Simulation summary

Formula; Symmetry; System; Method; Result; observed
tetragonal ordered Ge0.25Si0.75; No. 115; -; GFN1-xTB (tight binding); "shear modulus (Hill average) 42.58 GPa; Young's modulus (Hill average) 108.7 GPa; elastic constant C11 143.9 GPa; elastic constant C12 38.54 GPa; elastic constant C13 60.23 GPa; elastic constant C33 123.1 GPa"; -
monoclinic Bi6AlGa5; No. 8; -; PET-OMat-S (machine-learned potential); "shear modulus (Hill average) 19.07 GPa; Young's modulus (Hill average) 48.62 GPa; Poisson's ratio (Hill average) 0.275; longitudinal speed of sound in a polycrystal 3.039 km/s; transverse speed of sound in a polycrystal 1.693 km/s; elastic Debye temperature 173.4 K"; -
wurtzite InAs; P63mc; -; SevenNet-l3i5 (machine-learned potential); "shear modulus (Hill average) 21.44 GPa; Young's modulus (Hill average) 56.28 GPa; elastic constant C11 80.41 GPa; elastic constant C12 36.40 GPa; elastic constant C13 33.65 GPa; elastic constant C33 81.31 GPa"; InAs (F-43m): shear modulus 30.5 GPa (isotropic average), Young's modulus 74 GPa
cubic NiTiSi; No. 216; -; PBE; "shear modulus (Hill average) 92.99 GPa; Young's modulus (Hill average) 234.2 GPa; elastic constant C11 271.9 GPa; elastic constant C12 107.1 GPa; elastic constant C44 100.8 GPa"; -
ZnGeN2; R3m; -; PBE; "shear modulus (Hill average) 72.92 GPa; Young's modulus (Hill average) 186.6 GPa; elastic constant C11 252.4 GPa; elastic constant C12 104.7 GPa; elastic constant C13 67.50 GPa; elastic constant C33 286.1 GPa"; -
cubic ScSb; No. 225; in the ScSe lattice; MACE-MPA-0 (machine-learned potential); "shear modulus (Hill average) 58.51 GPa; Young's modulus (Hill average) 155.6 GPa; elastic constant C11 380.4 GPa; elastic constant C12 38.80 GPa; elastic constant C44 22.87 GPa; Poisson's ratio (Hill average) 0.330"; -
hexagonal AlInSe3; No. 194; -; PET-OMat-S (machine-learned potential); "shear modulus (Hill average) 20.49 GPa; Young's modulus (Hill average) 55.16 GPa; elastic constant C11 82.07 GPa; elastic constant C12 61.41 GPa; elastic constant C13 35.30 GPa; elastic constant C33 109.3 GPa"; -
NaCl-type KI; -; -; r2SCAN; "shear modulus (Hill average) 6.62 GPa; Young's modulus (Hill average) 16.88 GPa; elastic constant C11 30.56 GPa; elastic constant C12 3.40 GPa; elastic constant C44 3.91 GPa"; shear modulus 5.8 GPa (polycrystal, 298 K), Young's modulus 14 GPa, C11 27 GPa (NaCl type, single crystal), C12 4.5 GPa (NaCl type, single crystal, 298 K), C44 3.7 GPa (rocksalt)
cubic ordered Mg2Sn0.5Si0.5O4; No. 216; -; MACE-MPA-0+D3(BJ) (machine-learned potential); "shear modulus (Hill average) 84.78 GPa; Young's modulus (Hill average) 217.3 GPa; elastic constant C11 254.5 GPa; elastic constant C12 121.6 GPa; elastic constant C44 99.82 GPa; Poisson's ratio (Hill average) 0.282"; -
Ca4ZnO5; I4/m; -; rigid-ion Morse (force field); "shear modulus (Hill average) 69.81 GPa; Young's modulus (Hill average) 176.5 GPa; elastic constant C11 245.7 GPa; elastic constant C12 78.32 GPa; elastic constant C13 52.42 GPa; elastic constant C33 263.2 GPa"; -
hexagonal Sn2InCo; No. 187; -; MACE-MPA-0 (machine-learned potential); "shear modulus (Hill average) 20.96 GPa; Young's modulus (Hill average) 56.36 GPa; elastic constant C11 93.46 GPa; elastic constant C12 53.01 GPa; elastic constant C13 46.40 GPa; elastic constant C33 72.57 GPa"; -
fluorite TiO2; No. 225; -; MACE-MPA-0 (machine-learned potential); "shear modulus (Hill average) 84.44 GPa; Young's modulus (Hill average) 226.2 GPa; energy relative to the C2/m structure 280.6 meV/atom; Poisson's ratio (Hill average) 0.339"; TiO2 (phase not stated): shear modulus 113 GPa (polycrystal, 298 K), Young's modulus 290 GPa (ceramic), Poisson's ratio 0.28 (polycrystal, 298 K)
orthorhombic B7N2P3As2; No. 44; -; PET-OMat-S (machine-learned potential); "shear modulus (Hill average) 120.5 GPa; Young's modulus (Hill average) 292.5 GPa; Poisson's ratio (Hill average) 0.213; Vickers hardness (empirical estimate) 18.20 GPa; longitudinal speed of sound in a polycrystal 9.233 km/s; transverse speed of sound in a polycrystal 5.573 km/s"; -
orthorhombic VHfC; No. 62; -; MACE-MPA-0 (machine-learned potential); "shear modulus (Hill average) 46.94 GPa; Young's modulus (Hill average) 126.5 GPa"; -
Al4P2NSb; Pmm2; -; PET-OMAD-S (machine-learned potential); "shear modulus (Hill average) 44.50 GPa; Young's modulus (Hill average) 113.6 GPa"; -
LaAl2B; P6222; -; SevenNet-l3i5 (machine-learned potential); "shear modulus (Hill average) 17.58 GPa; Young's modulus (Hill average) 48.70 GPa; elastic constant C11 133.8 GPa; elastic constant C12 71.98 GPa; elastic constant C13 52.62 GPa; elastic constant C33 68.96 GPa"; -
tetragonal Al3AsSb2; No. 119; -; PET-OMAD-S (machine-learned potential); "shear modulus (Hill average) 29.95 GPa; Young's modulus (Hill average) 75.92 GPa; elastic constant C11 99.90 GPa; elastic constant C12 22.76 GPa; elastic constant C13 40.89 GPa; elastic constant C33 80.44 GPa"; -
trigonal Pb3Ge2Si; No. 156; -; MACE-MPA-0 (machine-learned potential); "shear modulus (Hill average) 13.73 GPa; Young's modulus (Hill average) 36.75 GPa; elastic constant C11 59.19 GPa; elastic constant C12 29.22 GPa; elastic constant C13 25.37 GPa; elastic constant C33 61.68 GPa"; -
WRu3; Pmmm; -; PET-OMat-S (machine-learned potential); "shear modulus (Hill average) 143.5 GPa; Young's modulus (Hill average) 369.0 GPa; Poisson's ratio (Hill average) 0.286; longitudinal speed of sound in a polycrystal 5.839 km/s; transverse speed of sound in a polycrystal 3.199 km/s; elastic Debye temperature 436.3 K"; -
monoclinic ordered Si0.5Ge0.5; No. 4; -; GFN1-xTB (tight binding); "shear modulus (Hill average) 38.38 GPa; Young's modulus (Hill average) 94.96 GPa; Poisson's ratio (Hill average) 0.237; Vickers hardness (empirical estimate) 5.796 GPa; longitudinal speed of sound in a polycrystal 5.319 km/s; transverse speed of sound in a polycrystal 3.123 km/s"; -
alpha-PbCsI3; No. 221; -; vdW-DF2; "shear modulus (Hill average) 6.92 GPa; Young's modulus (Hill average) 18.24 GPa; elastic constant C11 38.64 GPa; elastic constant C12 5.71 GPa; elastic constant C44 3.52 GPa"; -
ZrGeO4; Cmmm; -; rigid-ion Morse (force field); "shear modulus (Hill average) 135.2 GPa; Young's modulus (Hill average) 348.4 GPa; Poisson's ratio (Hill average) 0.288; longitudinal speed of sound in a polycrystal 8.931 km/s; transverse speed of sound in a polycrystal 4.870 km/s; elastic Debye temperature 725.8 K"; -
ScYN2; P4/mmm; on the lattice of ScInN2; PBEsol; "shear modulus (Hill average) 166.6 GPa; Young's modulus (Hill average) 409.4 GPa; elastic constant C11 477.3 GPa; elastic constant C12 185.8 GPa; elastic constant C13 111.9 GPa; elastic constant C33 491.0 GPa"; -
tetragonal Al4CuIr; No. 123; -; MACE-MPA-0 (machine-learned potential); "shear modulus (Hill average) 54.62 GPa; Young's modulus (Hill average) 142.0 GPa; elastic constant C11 219.8 GPa; elastic constant C12 43.50 GPa; elastic constant C13 72.72 GPa; elastic constant C33 257.4 GPa"; -
beta-Sn3N4; -; -; PBEsol; "shear modulus (Hill average) 32.12 GPa; Young's modulus (Hill average) 88.07 GPa; elastic constant C11 142.9 GPa; elastic constant C12 106.3 GPa; elastic constant C13 69.94 GPa; elastic constant C33 256.6 GPa"; Sn3N4 (γ, spinel, Fd-3m): shear modulus 64 GPa (nanoindentation)
tetragonal Ni4Co3Mn3; No. 99; -; MACE-MPA-0 (machine-learned potential); "shear modulus (Hill average) 87.32 GPa; Young's modulus (Hill average) 213.6 GPa; elastic constant C11 244.6 GPa; elastic constant C12 2.30 GPa; elastic constant C13 112.6 GPa; elastic constant C33 264.7 GPa"; -
HgZn5STe5; P3m1; -; PBEsol; "shear modulus (Hill average) 20.75 GPa; Young's modulus (Hill average) 54.71 GPa; elastic constant C11 76.59 GPa; elastic constant C12 38.02 GPa; elastic constant C13 30.95 GPa; elastic constant C33 99.97 GPa"; -
trigonal ordered Cd0.5Hg0.5Se0.5Te0.5; No. 156; -; Stillinger-Weber (force field); "shear modulus (Hill average) 20.36 GPa; Young's modulus (Hill average) 53.35 GPa; elastic constant C11 74.37 GPa; elastic constant C12 33.23 GPa; elastic constant C13 31.48 GPa; elastic constant C33 80.96 GPa"; -
La2FeCoSi2; P-4m2; -; PET-OMat-S (machine-learned potential); "shear modulus (Hill average) 47.56 GPa; Young's modulus (Hill average) 116.8 GPa; elastic constant C11 181.6 GPa; elastic constant C12 49.71 GPa; elastic constant C13 28.88 GPa; elastic constant C33 98.74 GPa"; -
BaPbF2I2; R-3m; -; SevenNet-0 (machine-learned potential); "shear modulus (Hill average) 7.10 GPa; Young's modulus (Hill average) 19.38 GPa; elastic constant C11 49.11 GPa; elastic constant C12 29.44 GPa; elastic constant C13 12.97 GPa; elastic constant C33 25.68 GPa"; -
cubic SiC; No. 216; in the GeC lattice; PBEsol; "shear modulus (Hill average) 153.7 GPa; Young's modulus (Hill average) 320.9 GPa; elastic constant C11 278.1 GPa; elastic constant C12 36.86 GPa; elastic constant C44 180.7 GPa"; "unstrained SiC (F-43m): Young's modulus 490 GPa (whiskers, mostly beta), C44 236 GPa; unstrained SiC (cubic, F-43m): C11 390 GPa, C12 142 GPa; unstrained SiC (β, ZnS type, F-43m): shear modulus 168 GPa"
tetragonal MoTiBa2O6; No. 123; -; PET-MAD-S 1.6 (machine-learned potential); "shear modulus (Hill average) 104.1 GPa; Young's modulus (Hill average) 259.2 GPa; elastic constant C11 311.5 GPa; elastic constant C12 103.1 GPa; elastic constant C13 101.4 GPa; elastic constant C33 289.8 GPa"; -